DFT results

At the PET-OMAD-S (machine-learned potential) level, Ti5Te2Se2 [C2/m] (-2.4% biaxial strain in the (100) plane) shows a volume of 18.3 A^3/atom.

According to DFT (LDA), ordered Ta₀.₇₅Nb₀.₂₅C [C2/m] (+2% isotropic strain within the (001) plane) has a volume of 11.1 A^3/atom.

According to DFT (PBE), ordered Mg₀.₅Zn₀.₅O [P3m1] (P = 10 GPa) has a volume of 11.4 A^3/atom.

At the PBE+D3(BJ) level, TiS2 [P-3m1] (+3% biaxial strain in the (0001) plane) shows a volume of 18.8 A^3/atom. When unstrained TiS2 (P-3m1) is measured, the volume is 18.96 Å³/atom (diffraction).